| Formula | Symmetry | Case | Method | Result | observed |
|---|---|---|---|---|---|
| V2SiB2 | Pmmn, No. 59 | non-spin-polarized | PBE | elastic shear modulus 200 GPa; modulus of elasticity 470 GPa | - |
| CrPt3 | Pm-3n, No. 223 | - | PBE | magnetic moment per atom 0.00 μ_B/atom | Cr0.25Pt0.75 (Pm-3m): saturation moment per atom 0.63 μB (spontaneous magnetization) |
| huntite-type gadolinium aluminium borate | - | - | PBE | ΔHf -2.80 eV per atom | - |
| Li3Fe6Ge4 | P6/mmm, No. 191 | - | r²SCAN | magnetic moment per atom 0.00 μ_B/atom | - |
| CsTlTiO3 | Cmcm | - | DD-r2SCANH with spin-orbit coupling | calculated band gap Eg 4.97 eV | - |
| caesium tetrafluoroaluminate | P4/mmm, No. 123 | - | HSE06 | ΔHf -3.49 eV per atom | - |
| CaBr2·6H2O | P321 | - | r2SCAN+D3 | magnetic moment per atom 0.00 μ_B/atom | - |
| CaF2 | Fm-3m | - | an estimate of Eu²⁺'s light (r2SCAN+U ΔSCF and a learned potential's force constants, scaled to measurement) | estimated photon energy of the 5d–4f luminescence of divalent europium 2.85 eV | - |
| CsScI3 | P63/mmc | - | r2SCAN+rVV10 | ΔHf -1.53 eV per atom | - |
| carbon | P6/mmm, No. 191 | - | r2SCAN+D3 | average volume per atom 9.3 A^3/atom | C (Fd-3m): volume 5.67 Å³/atom (313 K, diffraction) |
| TaMo2N2 | P63/mmc | - | r²SCAN | ΔHf -0.72 eV per atom | - |
| Cs2NiI4 | I4/mmm, No. 139 | - | r2SCAN+U | crystallographic density Dx 4.52 g/cm³; energy relative to the most stable decomposition products 38 meV/atom | - |
| LiAlB14 | Imma, No. 74 | - | r²SCAN | magnetic moment per atom 0.00 μ_B/atom | - |
| LiVMoCl6 | P312, No. 149 | - | r2SCAN+U+rVV10 | crystallographic density Dx 3.00 g/cm³ | - |
| MnCO3 | Pnma | - | r2SCAN+U | largest site-resolved magnetic moment 4.31 μ_B; μ0M 0.00 T; energy advantage of parallel spin alignment over the best alternative arrangement -14 meV per magnetic atom | MnCO3 (calcite, R-3c): ordered moment 5 μB (for Mn) |
| Li3CaVN3 | C2/m | - | HSE06 | calculated band gap Eg 1.37 eV | - |